| Compound | Space group | Case | experimental value | Theory | Remark | Result |
|---|---|---|---|---|---|---|
| trigonal PbMnTeO6 | P312 | point defect F_O, x_F = 16.7% | - | HSE06 hybrid DFT | not the ground state | calculated widest gap near the Fermi level 3.167 eV; calculated gap between filled and empty levels 3.167 eV; net spin moment of the cell 4 μB; largest spin moment on one atom 3.481 μB |
| monoclinic Au2Rb5KBr4 | C2/m | - | - | r2SCAN meta-GGA | - | shear modulus (Hill average) 6.66 GPa; Young's modulus (Hill average) 17.13 GPa; energy of mixing from Rb3AuBr2 and K3AuBr2 in the Immm structure 1.973 meV/atom; Poisson's ratio (Hill average) 0.286; longitudinal speed of sound in a polycrystal 2.358 km/s; transverse speed of sound in a polycrystal 1.292 km/s |
| ReWSeS3 | - | sheet | - | r2SCAN meta-GGA | doubtful | work function 4.25 eV |
| AgTaO3 | P4/mbm | - | AgTaO3 (R3c): volume = 12.10 Å³/atom (diffraction) | MACE-MPA-0+D3(BJ) (machine-learned potential) | - | volume 12.4 Å³ per atom |
| monoclinic Ga6Ag5Mg | C2/m | - | - | HISS | - | density of states within about 0.4 eV of the Fermi level 0.267 states/eV per atom |
| CaMg5Ga2 | Immm | - | - | SevenNet-0 (machine-learned potential) | doubtful: it relaxed to a cell whose proportions differ from the given one's by over 8%; without LO-TO splitting | top optical phonon 227 cm⁻¹ |
| trigonal NiIr2Ru3 | P3m1 | - | - | SevenNet-l3i5 (machine-learned potential) | - | lowest optical phonon at the zone centre (negative if imaginary) 48.00 cm⁻¹ |
| 6H-FeBaO3 | P63/mmc | point defect K_Ba (site 2 of 2), substitution level 1/6 | - | r2SCAN meta-GGA | - | density of states within about 0.4 eV of the Fermi level 0.172 states/eV per atom; spin polarisation near the Fermi level -89.86 %; net spin moment of the cell 21 μB; largest spin moment on one atom 3.787 μB |
| Hf2WTiO8 | Imm2 | - | - | DFT-LDA | - | density of states within about 0.4 eV of the Fermi level 0.454 states/eV per atom; spin polarisation near the Fermi level 24.34 %; largest spin moment on one atom 0.830 μB |
| tetragonal CuRhTi | I4mm | (110) surface, 4.4 Å thin film | - | r²SCAN+SOC | doubtful: it includes the strain energy of another functional's geometry | surface energy 1.91 J/m² |
| ScTa2Al4 | I4/mmm | Hf substituting for Ta, 1 in 8 | - | vdW-DF | - | density of states within about 0.4 eV of the Fermi level 0.519 states/eV per atom |
| GdSbO4 | P2/c | - | - | PBEsol+U | - | net moment 1.17 μB per atom |
| Mg3AlSc2Cd2 | Immm | - | - | r2SCAN meta-GGA | - | density of states within about 0.4 eV of the Fermi level 0.443 states/eV per atom |
| tetragonal Al2Ga2Ca | P4/nmm | - | Al2Ga2Ca (I4/mmm): volume = 20.16 Å³/atom (diffraction) | GGA-PBEsol | - | volume 20.1 Å³ per atom |
| chalcopyrite copper aluminum sulfide | - | point defect Sb_S, substitution level 1/16 | undoped CuAlS2 (chalcopyrite, I-42d): band gap = 3.5 eV (direct) | HSE12s | - | calculated widest gap near the Fermi level 1.440 eV; calculated gap between filled and empty levels 0.000 eV; net spin moment of the cell 1 μB; largest spin moment on one atom 0.412 μB |
| orthorhombic Pd3Rb2S4 | Fddd | (010) surface, 10.7 Å thin film | - | r2SCAN meta-GGA | - | surface energy 0.87 J/m² |